First-principles data

Compound, Symmetry, Case, Method, Remark, Result, experimental value
Sr6N3H2I, P-3m1, -, DFT (r2SCAN), -, magnetic moment per atom 0.00 μB per atom, -
RbTiI3, Pnma, -, r2SCAN+U, the magnetic order is undecided, magnetic moment per atom 0.40 μB per atom, -
EuTiO3Br, C2/m, -, "the Hubbard-I limit (on PBEsol, with multiplets scaled to measurement)", -, valence-band-to-4f charge-transfer energy 2.9 eV; Ln valence from DFT+Hubbard-I 3, -
Sr3CoPdO5, C2/c, -, r2SCAN+U, -, magnetic moment per atom 0.00 μB per atom, -
Eu4BrCl6F, Pmn2_1, -, r2SCAN+rVV10, -, formation enthalpy -2.94 eV per atom, -
Yb3Mg2Ga, P-3m1, -, DFT (r2SCAN), -, D_calc 6.75 g/cm³; ΔE vs. competing phases 42 meV atom⁻¹; cohesive energy 2.32 eV per atom; density of states at the Fermi energy 0.94 per eV per atom, -
BaRuO4, I4_1/a, -, r2SCAN+rVV10, -, maximum local magnetic moment 0.80 Bohr magnetons; magnetization 0.00 T; min(E_non-FM) − EFM -6 meV per magnetic atom, -
lutetium oxide chloride, R-3m, -, hybrid DFT (HSE06), -, theoretical direct band gap 6.32 eV, -
NbSiSe4I4, P-1, -, r2SCAN+rVV10, -, magnetic moment per atom 0.00 μB per atom, -
Co3Si, P6_3/mmc, -, DFT (r2SCAN), -, maximum local magnetic moment 1.43 Bohr magnetons; magnetization 1.09 T; abs((N_↑ − N_↓)/(N_↑ + N_↓)) at EF 28 %; min(E_non-FM) − EFM 15 meV per magnetic atom, -
K2LiFeF6, P4/mmm, -, r2SCAN+U, -, formation enthalpy -2.95 eV per atom, -
ThCuAsO, P4/nmm, -, r2SCAN+rVV10, -, magnetic moment per atom 0.00 μB per atom, -
CuCrTeSe, P3m1, -, r2SCAN+rVV10, -, volume per atom 19.4 Å^3/atom, -
Rb2NiPdF6, I4/mmm, -, r2SCAN+U, -, maximum local magnetic moment 1.70 Bohr magnetons; magnetization 0.00 T, -
NaSrAlP2, P2_1/c, -, DFT-PBE, -, volume per atom 23.4 Å^3/atom, -
Hg4ReO4, Fddd, -, DFT (r2SCAN), -, theoretical bandgap 0.00 eV, -
Cs3Fe2W9O30, P1, -, r2SCAN+U, -, volume per atom 14.9 Å^3/atom, -
NdIrSi3, I4mm, -, DFT-PBE, -, incompressibility 128 GPa, -
GdMg5Pt2, Immm, -, DFT (r2SCAN), -, formation enthalpy -0.63 eV per atom, -
alpha-tellurium(IV) oxide, P4_12_12, -, DFT (r2SCAN), -, incompressibility 40 GPa, "bulk modulus 43.22 GPa (tetragonal, 298 K, isothermal, Hill average from single-crystal constants, ultrasonic pulse)"
CsFeO2, Ima2, -, DFT (r2SCAN), -, magnetic moment per atom 0.00 μB per atom, -
Eu2H3Cl, P-3m1, -, DFT (r2SCAN), -, D_calc 6.02 g/cm³; ΔE vs. competing phases 10 meV atom⁻¹; cohesive energy 3.33 eV per atom, -
KPd2AlO6, P-31m, -, r2SCAN+rVV10, -, magnetic moment per atom 0.00 μB per atom, -
K2TeI6, R-3, -, r2SCAN+rVV10, -, formation enthalpy -0.84 eV per atom, -
LaAgSn, P6_3mc, (0001) surface plane, DFT (r2SCAN), -, surface energy per unit area 1.15 J m⁻², -
Ta2NbBr2Cl5, C2/m, -, r2SCAN+rVV10, -, formation enthalpy -1.36 eV per atom, -
LuC, Pm-3m, -, DFT (r2SCAN), -, volume per atom 18.4 Å^3/atom, -
Ta4Si3, P6/mmm, -, DFT (r2SCAN), -, D_calc 12.63 g/cm³; cohesive energy 6.76 eV per atom; density of states at the Fermi energy 0.629 per eV per atom, -
BiCd4O(BO3)3, Cm, -, DFT-PBE, -, formation enthalpy -1.67 eV per atom, -
SrInAlAs2, P-3m1, -, hybrid DFT (HSE06), -, theoretical bandgap 0.46 eV, -
CsLuF4, P-3m1, -, r2SCAN+rVV10, -, formation enthalpy -3.92 eV per atom, -
Rb5Ni2Pd3F15, P6_3/mmc, -, r2SCAN+U, -, formation enthalpy -2.35 eV per atom, -